Simulation summary

1. Bi₂OSe₂ (No. 12): r2SCAN+D4 computed direct gap E_g,dir 1.206 eV
2. Sb4O2S2TeSe (Cm), +1% uniaxial strain along [010]: HSE06+D3(BJ) computed energy band gap 1.32 eV
3. magnesium orthogermanate (Mg₂GeO₄) (No. 36): DFT (r2SCAN) cell volume per atom 9.4 Å³/atom [lab value: Mg2GeO4 (Fd-3m): volume 10.01 Å³/atom (diffraction)]
4. ordered Pd₂In₀.₅Ga₀.₅Al₂ (No. 12), pressure: 3 GPa: DFT (r2SCAN) first-shell Al bond distance (max.) 3.115 angstrom, volume change -2.109 %
5. BaPbPtO₃ (barium lead platinum oxide) (No. 12): MACE-MPA-0 (machine-learned potential) E_f -1.48 eV atom⁻¹
6. In₃Ga₂Al₂As₇ (indium gallium aluminum arsenide) (No. 119): HISS incompressibility 73 GPa
7. intermetallic BaLaMg₂ (No. 123): DFT (r2SCAN) θ_D from the mean sound velocity 198.0 K
8. InB3Sb2As2 (R3m): WC cell volume per atom 19.5 Å³/atom